CaV2O6 (calcium metavanadate) in C2/m
functional: evGW0@PBEsol
computed band-gap energy: 5.8 eV

2H-SnS2 in P-3m1, +2.25% shear strain between [1-100] and [0001]
functional: rev-vdW-DF2
remark: doubtful: two programs disagree under rev-vdW-DF2
lattice thermal conductivity κ_L along c at 300 K: 2.073 W/m-K
observed: SnS2 (P-3m1): thermal conductivity = 3.45 W/(m K) (nanostructure, 16 nm, in the basal plane, 295 K, microfabricated thermoelectric measurement platform)

Sn2HfGeN4 in Cm
functional: DFT (PBEsol)
computed band-gap energy: 1.2 eV

V3C2 in R-3c
functional: vdW-DF3-opt2
V/N: 10 Å^3/atom